Computed values

[DFT-HSE06] HgZnF4 in Cmc21: theoretical band gap = 3.75 eV
[DFT-PBEsol] MnFeN2 (manganese iron nitride) in P-4m2: theoretical band gap = 0.00 eV
[GW (G0W0@r2SCAN)] CsLi3Ti2F12 (cesium lithium titanium fluoride) in P312, start: r²SCAN: theoretical band gap = 10.16 eV
[r2SCAN+rVV10] ScAlSe3 (scandium aluminum selenide) in C2/m: theoretical band gap = 1.80 eV
[r2SCAN+U] NiHf2O5 (nickel hafnium oxide) in P-1: theoretical band gap = 3.16 eV
[DFT-r2SCAN] Ag-Zr-Ga compound Ag2ZrGa in I4/mmm: theoretical band gap = 0.00 eV
[r2SCAN+rVV10] gallium (Ga) in R-3m, spin polarisation off: theoretical band gap = 0.00 eV; vs experimental value: Ga (Cmce): band gap = 0 eV (a metal, no gap)
[DD-r2SCANH with spin-orbit coupling] thortveitite-type indium disilicate: theoretical band gap = 6.38 eV
[HSE06 with spin-orbit coupling] HgBH3Te in I-4: theoretical band gap = 2.79 eV
[DFT-r2SCAN] tricopper silicide (Cu3Si) in Pmma, spin polarisation off: theoretical band gap = 0.00 eV
[DFT-HSE06] NaLi3Sr2S4 (sodium lithium strontium sulfide) in P3m1: theoretical band gap = 4.20 eV
[DFT-r2SCAN] AgZnAlO3 (silver zinc aluminum oxide) in P2_1: theoretical band gap = 1.21 eV